First-principles data

PBE run on K4GeP4S12 (C2/c, #15) finished: average volume per atom = 29 A^3/atom [expt.: volume = 25.91 Å³/atom (293 K, diffraction)]
MS2 run on pyrite-type PtSb2 (Pa-3, #205) finished: average volume per atom = 23 A^3/atom [expt.: volume = 22.28 Å³/atom (diffraction)]
AM05 run on δ-TiH2 finished: average volume per atom = 7 A^3/atom [expt.: volume = 7.42 Å³/atom (diffraction)]
PBE+D3 run on In(OH)3 (R-3) finished: average volume per atom = 9 A^3/atom
LAK run on B19 PtMo finished: average volume per atom = 16 A^3/atom
PBEsol run on Hg3Tl2Se4 (C2/c, #15) finished: average volume per atom = 27 A^3/atom [expt.: volume = 27.26 Å³/atom (293 K, diffraction)]
optB88-vdW run on sylvanite (AuAgTe4) finished: average volume per atom = 29 A^3/atom [expt.: volume = 27.81 Å³/atom (diffraction)]
PBE0 run on niter (KNO3) finished: average volume per atom = 16 A^3/atom [expt.: volume = 15.96 Å³/atom (298 K, diffraction)]
r2SCAN+rVV10 run on δ-NaAsSe2 finished: average volume per atom = 26 A^3/atom [expt.: volume = 26.13 Å³/atom (diffraction)]
optB88-vdW run on Li2SO4·H2O (P21) finished: average volume per atom = 10 A^3/atom [expt.: volume = 10.33 Å³/atom (diffraction)]
PET-OMATPES (a learned potential that was trained on r2SCAN), at its own relaxed structure and not DFT's run on K2O2 (Cmce, #64) finished: average volume per atom = 19 A^3/atom [expt.: volume = 19.10 Å³/atom (diffraction)]
HSEsol run on Hg2Pt (P4/mmm, #123) finished: average volume per atom = 22 A^3/atom [expt.: volume = 21.33 Å³/atom (diffraction)]
r2SCANh run on foordite Nb2SnO6 finished: average volume per atom = 13 A^3/atom [expt.: volume = 12.87 Å³/atom (diffraction)]
HSE06+D3 run on karrooite (Ti2MgO5) (Cmcm, #63) finished: average volume per atom = 11 A^3/atom [expt.: volume = 11.37 Å³/atom (diffraction)]
r2SCAN run on α-WB (I41/amd, #141) finished: average volume per atom = 10 A^3/atom [expt.: volume = 10.27 Å³/atom (diffraction)]
r2SCANh run on Mg2EuSb2 (P-3m1, #164) finished: average volume per atom = 30 A^3/atom [expt.: volume = 29.49 Å³/atom (diffraction)]
r2SCAN run on orthorhombic SiP finished: average volume per atom = 22 A^3/atom [expt.: volume = 20.64 Å³/atom (293 K, diffraction)]
HSE06 run on ZnAl2O4 spinel (Fd-3m) finished: average volume per atom = 9 A^3/atom [expt.: volume = 9.44 Å³/atom (diffraction)]
LDA run on delta-MoN (P63mc, #186) finished: average volume per atom = 10 A^3/atom [expt.: volume = 10.01 Å³/atom (diffraction)]
optB86b-vdW run on hexagonal Laves phase Fe2Nb finished: average volume per atom = 13 A^3/atom
HSE06+D3 run on ThOSe (P4/nmm, #129) finished: average volume per atom = 18 A^3/atom [expt.: volume = 19.10 Å³/atom (diffraction)]
r2SCAN+rVV10 run on face-centered cubic Ir finished: average volume per atom = 14 A^3/atom [expt.: volume = 14.15 Å³/atom (diffraction)]
PBE+D3 run on MgCs2Ge3Se8 (P212121, #19) finished: average volume per atom = 30 A^3/atom [expt.: volume = 30.95 Å³/atom (293 K, diffraction)]
r2SCAN run on scheelite-type GdLiF4 finished: average volume per atom = 12 A^3/atom
PET-OMat (a learned potential that was trained on PBE), at its own relaxed structure and not DFT's run on L21 InMnNi2 finished: average volume per atom = 14 A^3/atom [expt.: volume = 14.01 Å³/atom (diffraction)]
BLYP run on Fe2Ge3 (P-4c2) finished: average volume per atom = 15 A^3/atom
AM05 run on SbSeI (Pnma) (remark: it relaxed far from the starting structure) finished: average volume per atom = 35 A^3/atom [expt.: volume = 31.15 Å³/atom (diffraction)]
optB88-vdW run on fayalite (Fe2SiO4) finished: average volume per atom = 11 A^3/atom [expt.: volume = 10.96 Å³/atom (296 K, diffraction)]
vdW-DF3-opt2 run on defect chalcopyrite In2HgSe4 finished: average volume per atom = 29 A^3/atom [expt.: volume = 28.00 Å³/atom (diffraction)]
LDA run on CrCl2 (Pnnm) finished: average volume per atom = 19 A^3/atom [expt.: volume = 22.88 Å³/atom (diffraction)]
LAK run on Mn5Si3-type Zr5Si3 (P63/mcm) finished: average volume per atom = 20 A^3/atom [expt.: volume = 18.71 Å³/atom (diffraction)]
RPBE run on tetradymite-type Sb2Te2Se (remark: it relaxed far from the starting structure) finished: average volume per atom = 40 A^3/atom [expt.: volume = 30.32 Å³/atom (302 K, diffraction)]